Computed values

## tetragonal ThZrSn (space group I4/mmm)
r2SCAN+rVV10 results
mean atomic volume: 27.3 Å³ per atom

## hexagonal ThIr$_{5}$ (space group P6/mmm)
r2SCAN+rVV10 results
mean atomic volume: 17.4 Å³ per atom
experimental value: volume 17.48 Å³/atom (diffraction)

## ScOF (space group Pbca)
r2SCAN+rVV10 results
mean atomic volume: 11.3 Å³ per atom
experimental value: ScOF (P21/c): volume 11.46 Å³/atom (diffraction)

## tetragonal LaRuSi (space group P4/nmm)
DFT-r2SCAN results
mean atomic volume: 21.6 Å³ per atom
experimental value: volume 20.92 Å³/atom (diffraction)

## rhombohedral Ba$_{3}$AgTaO$_{6}$ (space group R$\bar{3}$c)
DFT-r2SCAN results
mean atomic volume: 16.8 Å³ per atom

## UN2 (space group Fm-3m)
r2SCAN+rVV10 results
mean atomic volume: 12.1 Å³ per atom
experimental value: volume 12.40 Å³/atom (diffraction)

## hexagonal TbTh$_{2}$Al$_{6}$ (space group P6/mmm)
DFT-r2SCAN results
mean atomic volume: 22.5 Å³ per atom

## cubic Ba$_{2}$PdBi (space group Fm$\bar{3}$m)
DFT-r2SCAN results
mean atomic volume: 35.0 Å³ per atom

## hexagonal BaAlGe (space group P$\bar{6}$m2)
r2SCAN+rVV10 results
mean atomic volume: 28.1 Å³ per atom

## orthorhombic LaRhSb (space group Pnma)
DFT-r2SCAN results
mean atomic volume: 23.5 Å³ per atom

## PaPt3Ge (space group I4mm)
DFT-r2SCAN results
mean atomic volume: 18.4 Å³ per atom

## orthorhombic CrOBr (space group Pmmn)
r2SCAN+U+rVV10 results
mean atomic volume: 17.4 Å³ per atom
experimental value: volume 17.40 Å³/atom (diffraction)

## β-VO(PO4) (space group Pnma)
DFT-r2SCAN results
mean atomic volume: 11.9 Å³ per atom
experimental value: volume 11.87 Å³/atom (diffraction)

## cubic Ba$_{2}$PdSb (space group Fm$\bar{3}$m)
DFT-r2SCAN results
mean atomic volume: 33.9 Å³ per atom

## SrLaGe (space group Pnma)
DFT-r2SCAN results
mean atomic volume: 34.0 Å³ per atom

## NbRuP (space group Pnma)
DFT-r2SCAN results
mean atomic volume: 14.1 Å³ per atom

## orthorhombic CsNdNb$_{2}$O$_{7}$ (space group Pmc2$_{1}$)
DFT-r2SCAN results
mean atomic volume: 15.3 Å³ per atom
experimental value: volume 15.13 Å³/atom (diffraction)

## cubic Mg$_{3}$Ir$_{4}$Ga$_{8}$ (space group Pm$\bar{3}$m)
DFT-r2SCAN results
mean atomic volume: 15.4 Å³ per atom

## antifluorite Be2B (space group Fm-3m)
DFT-r2SCAN results
mean atomic volume: 8.0 Å³ per atom
experimental value: volume 8.49 Å³/atom (diffraction)

## monoclinic Li$_{6}$(SO$_{4}$)$_{2}$S (space group C2)
DFT-r2SCAN results
mean atomic volume: 12.5 Å³ per atom

## rhombohedral PbAsO$_{3}$Br (space group R$\bar{3}$)
HSE06+D3 results
mean atomic volume: 17.6 Å³ per atom

## RaSeS (space group P-1)
r2SCAN+rVV10 results
mean atomic volume: 33.5 Å³ per atom

## orthorhombic BaSrScAlPo$_{5}$ (space group Cmc2$_{1}$)
r2SCAN+rVV10 results
mean atomic volume: 35.5 Å³ per atom

## tetragonal Hf$_{2}$Cu$_{2}$In (space group P4/mbm)
DFT-r2SCAN results
mean atomic volume: 17.5 Å³ per atom